WRuIr2O8 (No. 65) | DFT-LDA | D(E) averaged from about 0.4 eV below to about 0.4 eV above EF: 0.404 states/eV per atom
Ga2AlSb3 (P3m1), Zn substituting for Al, 1 in 4 | SevenNet-l3i5 (machine-learned potential) | energy of substitution: 0.11 eV
MnP-type tungsten phosphide, neutral H interstitial, periodic cell with 32 atoms | r2SCAN meta-GGA | D(E) averaged from about 0.4 eV below to about 0.4 eV above EF: 0.430 states/eV per atom
Mo3ReS5Te3 (Cm), sheet, 2 layers | PBE+D3(BJ) | D(E) averaged from about 0.2 eV below to about 0.2 eV above EF: 0.368 states/eV per atom
rutile titanium dioxide | r2SCAN meta-GGA | volume: 10.4 A^3/atom [experiment: volume = 10.41 Å³/atom (diffraction)]
GaVC2 (R3m), W substituting for V, 1 in 7 | LAK (remark: doubtful) | total magnetic moment per cell: 0.448 μ_B | maximum site-projected spin moment: 0.078 μ_B
stishovite (silica) (No. 136), substitutional P on the O site, on 1 of 16 sublattice sites | HSE06@PBE | calculated HOMO-LUMO gap: 2.161 eV | total magnetic moment per cell: 1 μ_B | maximum site-projected spin moment: 0.344 μ_B
NiZnGa2 (10-10) surface (No. 164), 16.7 Å thick film | MACE-MPA-0 (machine-learned potential) | surface energy per unit area: 0.76 J/m²
Pb2ZrTiO6 (PZT 50/50) (No. 99), substitutional Bi on the Pb site, on 1 of 6 sublattice sites | GGA-PBEsol | energy of substitution: 1.55 eV
ScCl3 (scandium chloride) (No. 148), isolated sheet, 1L nanosheet | r2SCAN+D3(BJ) (remark: doubtful) | directionally averaged hole effective mass (harmonic mean): 1.421 mₑ
Na3CaLuSe4 (No. 215), neutral Na-on-Lu antisite, periodic cell with 36 atoms | PW91 | total magnetic moment per cell: 2.001 μ_B | maximum site-projected spin moment: 0.186 μ_B
HfOS (P213), (001) surface, 8.4 Å film | DFT-LDA | ionisation energy: 5.42 eV